DFT results

r²SCAN run on monoclinic HfO2 in P2_1/c finished: unit-cell edge length a = 5.092 Å, b = 5.159 Å, c-axis length = 5.269 Å [experiment: a = 5.116, b = 5.172, c = 5.295 Å (on the paper's own axes)]